First-principles data

As1 In5 P2 Sb2 (space group Cm), (010) surface, 6.5 Å film by DFT-PBEsol => calculated minimum direct energy gap 0.511 eV
Al1 N2 O1 Ta1 (space group Cc), (010) surface, 12.2 Å film by vdW-DF-cx => calculated minimum direct energy gap 1.469 eV
chalcopyrite LiInSe₂, (110) surface, 4.2 Å film by HSE06@PBE => calculated minimum direct energy gap 3.294 eV; vs measured: bulk LiInSe2 (orthorhombic, Pna21): band gap 2.86 eV (direct)
ordered Ge₀.₅Si₀.₅O₂ (space group Cmmm), (010) surface, 6.1 Å film by PBE0@PBE => calculated minimum direct energy gap 5.147 eV
W2MoS6 (space group Cm), sheet, 1 layer by HSE06@PBE => calculated minimum direct energy gap 2.442 eV
B1 Ca3 N3 (space group P4/mmm), (110) surface, 10.1 Å film by revPBE => calculated minimum direct energy gap 1.092 eV
CaC2-type SrC₂, (110) surface, 5.8 Å film by HSE06@PBE => calculated minimum direct energy gap 3.810 eV
Cu1 La1 O1 S1 (space group P4/nmm), (100) surface, 6.0 Å film by PBEsol+U+D3 => calculated minimum direct energy gap 1.778 eV; vs measured: bulk Cu1 La1 O1 S1 (P4/nmm): band gap 3.1 eV
Ge1 Si2 (space group P3m1) by DFT-PBE => calculated minimum direct energy gap 1.192 eV
Al4 As1 P2 Sb1 (space group R3m) by DFT (LDA) => calculated minimum direct energy gap 0.602 eV
Bi3 Ge2 Sb1 Te8 (space group Pm) by rev-vdW-DF2 => calculated minimum direct energy gap 0.443 eV
O3 Sc2 (space group R3m), (112̄0) surface, 5.1 Å film by PW91 => calculated minimum direct energy gap 3.853 eV; vs measured: bulk O3 Sc2 (Ia-3): band gap 5.7 eV
Bi1 Na1 S2 (space group R3̄m) by hybrid DFT (HSE06) => calculated minimum direct energy gap 2.267 eV; vs measured: Bi1 Na1 S2 (alloy, Fm-3m): band gap 1.4 eV (nanostructure, optical absorption)
Al2 Ga1 Sb3 (space group Imm2), (010) surface, 13.1 Å film by LAK => calculated minimum direct energy gap 1.526 eV
B1 N1 (space group P6̄m2), two-dimensional structure, 3 layers by DFT (LDA) => calculated minimum direct energy gap 4.425 eV; vs measured: B1 N1 (hexagonal (layered), P63/mmc): smallest direct gap 6.42 eV (film, 300 K, photocurrent excitation spectroscopy)
ordered In₀.₅Ga₀.₅S (space group R3m), two-dimensional structure, 2 layers by PBE0@PBE => calculated minimum direct energy gap 2.938 eV